First-principles data

| Crystal | Space group | Case | experiment | Method | Remark | Result |
|---|---|---|---|---|---|---|
| Ge4Sn2Te3Se3 | C2/m | - | - | BEEF-vdW | doubtful | electron band mass 0.12 m_e |
| BaRu2GeP | #107 | - | - | BLYP | - | near-Fermi-level density of states (DOS, window half-width ≈ 0.2 eV) 0.458 states/eV per atom |
| LaNb2Al4 | I4/mmm | - | - | DFT-PBEsol | - | B0 108 GPa |
| CoNi5In2 | #139 | - | - | SevenNet-l3i5 (machine-learned potential) | - | arithmetic mean of the Voigt and Reuss shear moduli 54.50 GPa; VRH-averaged elastic modulus E 146.5 GPa; stiffness matrix element C11 243.6 GPa; stiffness matrix element C12 90.92 GPa; stiffness matrix element C13 134.2 GPa; stiffness matrix element C33 201.6 GPa |
| La2Au3Al4Ge | #115 | uniaxial [100] strain of -2% | - | hybrid DFT (HSE06) | - | computed energy band gap 0.00 eV |
| Ba2Pd6GaAs | #166 | uniaxial [0001] strain of -1.5% | - | AM05 | doubtful: the average over energy may be far from the value at the Fermi level itself, and can even change the other way | near-Fermi-level density of states (DOS, window half-width ≈ 0.2 eV) 0.298 states/eV per atom |
| LiAgC2 | P-6m2 | - | - | PBEsol+D3(BJ) | - | enthalpy of formation 0.54 eV/atom |
| Ac2SeTeCl2 | #164 | - | - | hybrid DFT (HSE06) | - | computed energy band gap 1.65 eV |
| PdPt3Al8 | #221 | - | - | DFT (r2SCAN) | doubtful | refractive index at a wavelength of 589 nm 0.460; refractive index at a wavelength of 193 nm 1.006 |
| MnFePt2Ni4 | #25 | +0.8% biaxial strain parallel to (001) | - | CHGNet 0.3.0 (machine-learned potential) | - | volume per atom 12.5 A^3/atom |
| MnAl2TiO6 | R3 | - | - | HLE17 | not the ground state | largest local magnetic moment (spin contribution) 4.590 μ_B |
| Au2CuAs | #123 | - | - | DFT-PBEsol | - | near-Fermi-level density of states (DOS, window half-width ≈ 0.2 eV) 0.295 states/eV per atom |
| ytterbium(II) bromide | #164 | - | - | r²SCAN+rVV10 | 4f levels left out | computed energy band gap 5.13 eV |
| HfCo2P2 | #139 | - | - | hybrid DFT (HSE06) | doubtful: it includes the strain energy of another functional's geometry | enthalpy of formation -0.83 eV/atom |
| Sr5Co14C10 | Fmmm | - | - | DFT-PBE | - | enthalpy of formation 0.21 eV/atom |
| B2 CoFe | Pm-3m | +0.8% uniaxial strain along [001] | unstrained CoFe (Pm-3m): ordered moment = 2.9 μB (for Fe) | PBEsol+SOC | - | near-Fermi-level density of states (DOS, window half-width ≈ 0.2 eV) 0.822 states/eV per atom; largest local magnetic moment (spin contribution) 2.715 μ_B; magnitude of the largest atomic orbital magnetic moment 0.066 μ_B |
| CoPtRu2Si5 | P3m1 | on the lattice of CoPtNi2Si5 | - | HSEsol | - | near-Fermi-level density of states (DOS, window half-width ≈ 0.2 eV) 0.398 states/eV per atom |
| tungsten tetrafluoride | #139 | - | - | HISS+SOC | doubtful | computed minimum vertical band gap 2.824 eV |
| ZrTi2Se6 | C2/m | - | - | rev-vdW-DF2 | - | volume per atom 23.6 A^3/atom |
| RbMnSb | #129 | constrained to the RbMnBi lattice | unstrained RbMnSb (P4/nmm): ordered moment = 4.22 μB (powder, for Mn, 9.9 K, neutron diffraction) | rev-vdW-DF2 | - | largest local magnetic moment (spin contribution) 3.849 μ_B |
| AlSe2 | P63/mmc | - | - | r²SCAN+D3(BJ) | - | ρ 4.874 g/cm3; ⟨dNN⟩ 2.563 Å; a 3.622 Å; lattice constant c 11.09 Å; shortest interatomic distance involving Al 2.563 Å |
| Ni8Li3ZnGe4 | #139 | - | - | GAM | doubtful: it relaxed to a cell whose proportions differ from the given one's by over 8% | volume per atom 11.9 A^3/atom |
| AlSbSiS | P3m1 | on the lattice of AlAsSiS | - | r²SCAN+D3(BJ) | - | ⟨dNN⟩ 2.373 Å; ⟨d⟩ from the Sb site to its 3 NNs 2.498 Å |
| ScFeO3 | P4mm | - | - | rev-vdW-DF2 | - | strong optical absorption onset E_onset at 10 μm⁻¹ 1.557 eV; reflectance at 589 nm 22.95 %; refractive index at a wavelength of 589 nm 2.688; imaginary part of the refractive index at 589 nm 0.593; refractive index at a wavelength of 193 nm 1.880; imaginary part of the refractive index at 193 nm 1.306 |
| Ca4Bi3SbO14 | #12 | - | - | SevenNet-l3i5 (machine-learned potential) | - | volume per atom 14.4 A^3/atom |
| MnBPb | #11 | 90° spiral spin structure | - | AM05 | - | total magnetic moment per atom 0.00 μB per atom |
| Na2La2BiCl5 | #139 | - | - | rev-vdW-DF2 | - | enthalpy of formation -1.78 eV/atom |
| IrCo4Ni2 | #160 | - | - | PBEsol+DMFT | - | largest paramagnetic-state d-shell local moment at long times 1.000 μ_B; largest instantaneous d-shell magnetic moment 1.683 μ_B; quasiparticle mass enhancement 1/Z 2.363 |
| Fe6Co | #166 | under 1.5 GPa | - | DFT (LDA) | - | near-Fermi-level density of states (DOS, window half-width ≈ 0.2 eV) 1.025 states/eV per atom; DOS spin polarization near EF 24.93 %; largest local magnetic moment (spin contribution) 2.309 μ_B |
| CaZn2S3 | #12 | - | - | HSE12 | - | volume per atom 18.5 A^3/atom |
| RhIn2 | #225 | - | - | PET-OMat-S (machine-learned potential) | - | B0 91 GPa |
| HfMnPtRh | #216 | - | - | DFT (r2SCAN) | doubtful: the cell is unstable against strain in DFT | stiffness matrix element C11 125.3 GPa; stiffness matrix element C12 215.7 GPa; stiffness matrix element C44 84.11 GPa |